DFT results

trigonal TiSiC2(11-20) in P3m1, 6.5 Å film
functional: HSEsol
calculated energy band gap: 1.7 eV

wurtzite cadmium telluride(10-10) in P63mc, 4.0 Å film
functional: DFT-PBEsol
calculated energy band gap: 1.8 eV
observed: CdTe (P63mc): band gap 1.47 eV (film, UV-Vis absorption)

monoclinic Sc3In2N5(100) in C2/m, 9.2 Å film
functional: DFT-PBEsol
calculated energy band gap: 0.0 eV

Si4H, sheet, with Br for the outermost H
functional: DFT-PBE
calculated energy band gap: 0.8 eV

beta-iron tetraphosphide(001) in C2/c, 19.2 Å film
functional: DFT (LDA)
remark: doubtful
calculated energy band gap: 0.0 eV
observed: bulk FeP4 (monoclinic, P21/c): band gap 0.32 eV (300 K, thermal gap, twice the resistivity activation energy, resistivity vs temperature)

zircon-type scandium orthophosphate in I41/amd
functional: DFT-HSE06
calculated energy band gap: 6.8 eV
observed: optical gap 7.5 eV (powder, exciton peak in VUV luminescence excitation spectrum)

monoclinic ZnSnAsP(010) in Cc, 4.1 Å film
functional: HSE06@PBE
calculated energy band gap: 1.6 eV

monoclinic CdTiCl6 in C2, freestanding sheet, 2 layers
functional: PBE+D3(BJ)
calculated energy band gap: 2.0 eV